When Li4Mg2GeSi3Te4Se8 (P1) is calculated with r2SCANh, the cell volume per atom is 26.6 A^3/atom.
When Os2Ir7B (P-6m2) is calculated with r2SCAN, the cell volume per atom is 13.4 A^3/atom.
We ran r2SCANh on TlAg$_{16}$Al$_{15}$Se$_{24}$S$_{8}$ (P1) and found that its cell volume per atom is 23.9 A^3/atom.
When KCu$_{6}$O$_{8}$ (Pmmm) is calculated with r2SCAN, the cell volume per atom is 13.0 A^3/atom.
When full-Heusler Ni$_{2}$HfSn is calculated with r2SCAN, the cell volume per atom is 15.1 A^3/atom. As measured, it has a volume of 15.19 Å³/atom (diffraction).
We ran r2SCAN on Hf$_{26}$C (Im$\bar{3}$m) and found that its cell volume per atom is 21.8 A^3/atom.
We ran r2SCAN on CuNb$_{3}$O$_{8}$ (Cmcm) and found that its cell volume per atom is 16.6 A^3/atom. Experiment gives CuNb3O8 (P21/c) a volume of 11.67 Å³/atom (diffraction).
We ran r2SCAN+U+rVV10 on CuCrO$_{4}$ (Cmcm) and found that its cell volume per atom is 11.6 A^3/atom.
We ran r2SCAN on Zr$_{2}$Si$_{2}$AsTe (P4mm) and found that its cell volume per atom is 19.6 A^3/atom.
We ran r2SCAN+U on La$_{2}$CoHfO$_{6}$ (C2/m) and found that its cell volume per atom is 13.2 A^3/atom.
We ran r2SCAN on KLiCe$_{2}$O$_{5}$ (I4/mcm) and found that its cell volume per atom is 13.7 A^3/atom.
When TiIn$_{31}$P$_{32}$ (P$\bar{4}$3m) is calculated with r2SCAN+rVV10, the cell volume per atom is 25.4 A^3/atom.
We ran r2SCAN+rVV10 on PbY4Te3 (I4/mmm) and found that its cell volume per atom is 29.4 A^3/atom.
We ran r2SCAN on BiAs$_{3}$O$_{6}$ (P2$_{1}$2$_{1}$2$_{1}$) and found that its cell volume per atom is 16.4 A^3/atom.
When BaCu$_{2}$ThS$_{4}$ (C2/m) is calculated with r2SCAN, the cell volume per atom is 23.8 A^3/atom.
When Mn$_{2}$Co$_{3}$Ge (Cmmm) is calculated with r2SCAN, the cell volume per atom is 11.6 A^3/atom.
When Zr$_{4}$TiCN$_{4}$ (I4/m) is calculated with r2SCAN, the cell volume per atom is 11.8 A^3/atom.
When Al$_{4}$GeO$_{8}$ (C2/m) is calculated with r2SCAN, the cell volume per atom is 9.9 A^3/atom.
We ran r2SCAN on Mg$_{2}$B$_{3}$C$_{3}$ (P6$_{3}$/mcm) and found that its cell volume per atom is 8.9 A^3/atom.
When GeMoO$_{4}$ (P2$_{1}$/c) is calculated with r2SCAN+U, the cell volume per atom is 10.4 A^3/atom.
When AgGaV$_{2}$O$_{7}$ (P2$_{1}$/c) is calculated with HSE06, the cell volume per atom is 14.3 A^3/atom.
When RbCuThSeS2 (Cmcm) is calculated with HSE06, the cell volume per atom is 28.2 A^3/atom.
We ran r2SCAN on W42Tc6Si11 (Pmm2) and found that its cell volume per atom is 15.2 A^3/atom.
When BaMoF$_{6}$ (P$\bar{1}$) is calculated with r2SCAN, the cell volume per atom is 14.5 A^3/atom.
We ran r2SCAN on NaAlGeO$_{4}$ (I$\bar{4}$) and found that its cell volume per atom is 14.0 A^3/atom.
We ran r2SCAN on Cu$_{5}$S$_{3}$ (R$\bar{3}$m) (no spin) and found that its cell volume per atom is 16.5 A^3/atom.
When Cs$_{15}$Ca$_{16}$CrI$_{16}$Br$_{32}$ (Fmm2) is calculated with r2SCAN0, the cell volume per atom is 39.7 A^3/atom.
We ran r2SCAN+rVV10 on BeAlZr2Te2 (Amm2) and found that its cell volume per atom is 22.1 A^3/atom.
When GdTi(BO3)2 (P-1) is calculated with r2SCAN+U, the cell volume per atom is 10.9 A^3/atom.
When Ti$_{8}$TaSi$_{15}$O$_{47}$N (P1) is calculated with PBEsol, the cell volume per atom is 11.9 A^3/atom.
We ran r2SCAN+rVV10 on LaBiSe (P4/nmm) and found that its cell volume per atom is 29.3 A^3/atom.
We ran r2SCAN+U on Y$_{16}$Ni$_{15}$ThO$_{56}$ (R$\bar{3}$m) and found that its cell volume per atom is 11.0 A^3/atom.